## W4MoN5 in P-6m2, neutral N vacancy (site 2 of 3), 40-atom cell
DFT-PBE results
average outward displacement of the defect's nearest neighbors: -0.052 Å
largest atomic shift in the host crystal: 0.115 Å

## rhombohedral Ga2AlB2P5 in R3m, No. 160
AM05 results
remark: doubtful: it includes the strain energy of another functional's geometry
heat of formation: -0.2 eV/atom

## monoclinic InTeI in P2_1/c, No. 14
r²SCAN+D3(BJ) results
volume: 39 Å3/atom
measured: volume 38.96 Å³/atom (diffraction)

## TiGeO4 in Cmmm, (010) surface, 6.4 Å film
DFT-PBEsol results
calculated E_gap: 1.8 eV

## tetradymite-type Sb2SeTe2 in R-3m, No. 166
HSE06+D3(BJ) results
remark: doubtful: the step to a band edge, which was taken from another method's bands, may not hold here
calculated E_gap: 0.0 eV
measured: band gap 0.34 eV (296 K, optical transmission)

## hexagonal LiBa3N in P6_3/mmc, No. 194, neutral lithium monovacancy, 30-atom cell
r²SCAN+rVV10 results
density of electronic states g(E) within roughly 0.4 eV on either side of the Fermi level: 0.756 states/eV per atom

## monoclinic SnSi3O8 in P2/m, No. 10, nitrogen-on-oxygen substitution (site 4 of 4), 12.5% N
LDA (VWN) results
total magnetization of the cell: 1 Bohr magnetons
maximum spin magnetic moment on a single atom: 0.546 Bohr magnetons

## orthorhombic TiSi2O6 in C222, No. 21, neutral titanium monovacancy, 36-atom cell
DFT-PBEsol results
average outward displacement of the defect's nearest neighbors: -0.110 Å
largest atomic shift in the host crystal: 0.120 Å

## trigonal Sc2GaAlN4 in P3m1, No. 156, (11-20)-oriented surface, 8.3 Å film
HSEsol results
calculated E_gap: 3.1 eV

## WS3 in P4/ncc, sheet, 2 layers
SCAN results
calculated smallest direct gap: 1.217 eV

## BiVC2 in P63mc, sheet, 1 layer
PBE+D3(BJ) results
remark: doubtful
ionization potential (IP): 5.8 eV

## tetragonal IrCuAl4 in I422, No. 97, neutral copper-on-iridium antisite defect, 24-atom cell, from the pure elements
DFT-PBEsol results
formation energy E_f: 1.6 eV

## Mg4ZnO5, (100)-oriented film, about 13 Å thick ({211} on the underlying cubic axes), with Ca for the outermost Mg
DFT-PBEsol results
nearest-neighbor distance averaged over all atoms: 2.051 Å
geometric thickness (center to center of the outermost atoms): 12.24 Å
minimum distance d_min from a substitution site to any atom in the rest of the slab: 2.084 Å

## zircon-type lutetium vanadate
DFT-r2SCAN results
remark: doubtful
hole effective mass m_h* harmonically averaged over directions: 6.673 m_e

## rhombohedral graphite (C) in R-3m, sheet, 4 layers
LDA (VWN) results
remark: doubtful: it includes the strain energy of another functional's geometry
cleavage energy E_cl: 0.2 J/m²

## MgAgAs-type ScAuSn, (1 1 0)-oriented surface, 16.1 Å film
DFT-r2SCAN results
surface energy γ: 1.5 J/m²

## Mg3GaAlO6 in R3m, neutral Al interstitial, 44-atom cell
r²SCAN+D3(BJ) results
calculated widest band gap in the vicinity of the Fermi level: 1.932 eV
calculated gap between the highest occupied and lowest unoccupied levels: 0.000 eV

## Sb2Te3 in R-3m, sheet, 1 layer
RPBE+D3 results
calculated smallest direct gap: 0.869 eV

## hexagonal InGaAlAs3 in P6_3mc, No. 186, (10-10)-oriented surface, 3.5 Å film
DFT (LDA) results
remark: doubtful: it includes the strain energy of another functional's geometry
surface energy γ: 0.6 J/m²

## orthorhombic Ga2AlAs3 in Imm2, No. 44
DFT-PBEsol results
cell parameter a: 4.028 Å
lattice parameter b: 12.07 Å
unit cell dimension c: 5.681 Å
ρ: 4.705 g cm⁻³
nearest-neighbor distance averaged over all atoms: 2.461 Å
minimum interatomic distance: 2.458 Å

## monoclinic TiSn2SSe5 in Cm, No. 8, two-dimensional (2D) nanosheet, 1 layer
PBE+D3(BJ) results
calculated E_gap: 0.0 eV

## cubic boron nitride
DFT-PBEsol results
cell parameter a: 3.608 Å
ρ: 3.511 g cm⁻³
nearest-neighbor distance averaged over all atoms: 1.562 Å
average bond length from N to its 4 closest atoms: 1.562 Å
measured: a = 3.615 Å (zinc blende, high-pressure form), density 3.45 g/cm³ (zincblende, 298 K)

## trigonal ZrMoN2 in P3m1, No. 156, neutral molybdenum monovacancy, under -0.5% of biaxial strain in the (0001) plane (on the ordered crystal's own axes), 36-atom cell, from the pure elements
DFT (LDA) results
remark: doubtful: it includes the strain energy of another functional's geometry
formation energy E_f: 1.0 eV

## cubic RuNiAl2 in Fm-3m, No. 225, gallium-on-aluminum substitution, 1 in 16
DFT-PBE results
density of electronic states g(E) within roughly 0.4 eV on either side of the Fermi level: 0.366 states/eV per atom